{"formula": "FeSi-type RuSi", "sg": "P213", "case": "-2.25% biaxial strain in the (001) plane", "xc": "DFT-PBE", "remark": "doubtful: the gap is so narrow that the bands may be crossed or inverted", "calculated band gap [eV]": 0.04, "expt.": "unstrained RuSi (P213): band gap = 0.26 eV (electrical transport)"}
{"formula": "LiSbS2", "sg": "#47", "case": "at 4 GPa", "xc": "DFT-PBE", "calculated band gap [eV]": 0.00}
{"formula": "TaAlF5", "sg": "Immm", "xc": "DFT-r2SCAN", "calculated band gap [eV]": 0.00}
{"formula": "Zn2GeSiN4", "sg": "#7", "xc": "DFT (LDA)", "calculated band gap [eV]": 2.62}
{"formula": "lead strontium titanium oxide (PbSrTi2O6)", "sg": "#123", "case": "at 10 GPa", "xc": "revPBE", "calculated band gap [eV]": 1.54, "expt.": "Pb0.5Sr0.5TiO3 (alloy): optical gap = 3.55 eV (film)"}
{"formula": "ordered InP0.5Sb0.5", "sg": "#115", "case": "on the lattice of In2PAs", "xc": "PBEsol+D3(BJ)-ATM", "remark": "doubtful: so small a gap may close between the k-points", "calculated band gap [eV]": 0.08}
{"formula": "MgZnO2", "sg": "Cmmm", "case": "started as Cmmm (form 1)", "xc": "HSE06@PBE", "calculated band gap [eV]": 3.87, "expt.": "Mg0.5Zn0.5O (alloy): band gap = 4.5 eV (film, metastable solid solution)"}
{"formula": "BaSrHfTiO6", "sg": "#25", "case": "-4.5% biaxial strain in the (001) plane", "xc": "B3LYP", "calculated band gap [eV]": 4.81}
{"formula": "Cd3BiPAs2", "sg": "P-6m2", "case": "on the lattice of Mg3BiPAs2", "xc": "DFT (LDA)", "calculated band gap [eV]": 0.00}
{"formula": "strontium titanium tin oxide (Sr2TiSnO6)", "sg": "#87", "xc": "DFT-PBE", "calculated band gap [eV]": 3.10}
{"formula": "cubic potassium zinc trifluoride", "case": "-1% uniaxial strain along [001]", "xc": "DFT-PBE", "calculated band gap [eV]": 3.84}
{"formula": "sodium lithium vanadium selenide (NaLiV2Se4)", "sg": "#10", "case": "+1.5% uniaxial strain along [001]", "xc": "DFT-PBEsol", "calculated band gap [eV]": 0.00}
{"formula": "InSc3O6", "sg": "R3", "case": "+1% biaxial strain in the (0001) plane", "xc": "mBJ", "calculated band gap [eV]": 5.51}
{"formula": "Pb2ZrSnO6", "sg": "P4mm", "xc": "HSE06@PBE", "calculated band gap [eV]": 3.54}
{"formula": "antifluorite dipotassium hexachlororhenate", "sg": "#225", "xc": "DFT-PBE", "calculated band gap [eV]": 0.88}
{"formula": "PdSe (palladium monoselenide)", "sg": "#216", "xc": "optB86b-vdW", "calculated band gap [eV]": 0.00, "expt.": "PdSe (B34, P42/m): band gap = 0.2 eV (polycrystal, thermal gap, n-type)"}
{"formula": "In3AlAs4", "sg": "Pmm2", "xc": "HSE06+D3(BJ)", "calculated band gap [eV]": 0.68}
{"formula": "gallium aluminum oxide (GaAlO3)", "sg": "#9", "case": "on the lattice of InAlO3", "xc": "DFT-PBE", "calculated band gap [eV]": 2.21, "expt.": "GaAlO3 (alloy, R-3c): band gap = 6.45 eV (film, XPS energy-loss onset)"}
{"formula": "tantalum vanadium oxide (Ta3VO10)", "sg": "#6", "xc": "vdW-DF-cx", "calculated band gap [eV]": 1.49}
{"formula": "magnesium cerium ruthenium oxide (MgCeRu2O6)", "sg": "#155", "case": "at 2 GPa", "xc": "DFT-PBEsol", "calculated band gap [eV]": 0.00}
{"formula": "indium aluminum nitride (InAl2N3)", "sg": "#156", "case": "-1.5% biaxial strain in the (0001) plane", "xc": "PBE0@PBE", "calculated band gap [eV]": 2.90}
{"formula": "sodium lanthanum lead oxide (NaLaPb2O6)", "sg": "#121", "case": "on the lattice of NaLaTi2O6", "xc": "mBJ", "calculated band gap [eV]": 2.04}
{"formula": "Sr2BiAsO6", "sg": "I4/m", "xc": "HSE06@PBE", "calculated band gap [eV]": 2.72}
{"formula": "InS (indium(II) sulfide)", "case": "2D form, -0.5% biaxial strain in its plane", "xc": "DFT (LDA)", "calculated band gap [eV]": 1.94}
{"formula": "BaHgGeSe4", "sg": "Ama2", "case": "+1.8% shear strain between [001] and [010]", "xc": "HSE06@PBE", "calculated band gap [eV]": 2.22, "expt.": "unstrained BaHgGeSe4 (Ama2): optical gap = 2.49 eV (at an unstated temperature)"}
{"formula": "GaBNP", "sg": "#187", "case": "+1.6% uniaxial strain along [11-20]", "xc": "PBE+D3(BJ)", "calculated band gap [eV]": 0.29}
{"formula": "B2NP", "sg": "P3m1", "case": "-1% biaxial strain in the (11-20) plane", "xc": "HSE06@PBE", "calculated band gap [eV]": 1.12}
{"formula": "AlB3N4", "sg": "Imm2", "case": "at 2 GPa", "xc": "PBE+D3", "calculated band gap [eV]": 2.01}
{"formula": "Cr3Si-type V3Pt", "case": "+3% uniaxial strain along [001], other dimensions held", "xc": "DFT-PBE", "calculated band gap [eV]": 0.00, "expt.": "unstrained V3Pt (Pm-3n): band gap = 0 eV (a metal, no gap)"}
{"formula": "α-tungsten diphosphide", "case": "+3% uniaxial strain along [001], other dimensions held", "xc": "DFT-PBEsol", "calculated band gap [eV]": 0.00, "expt.": "unstrained WP2 (Cmc21): band gap = 0 eV (a metal, no gap)"}
{"formula": "hcp elemental tin", "sg": "#194", "xc": "DFT-PBEsol", "calculated band gap [eV]": 0.00, "expt.": "Sn (α, Fd-3m): band gap = 0.0 eV (0 K)"}
{"formula": "zirconium tungsten molybdenum nitride (ZrWMo2N4)", "sg": "#10", "case": "at 4.5 GPa", "xc": "rVV10", "calculated band gap [eV]": 0.00}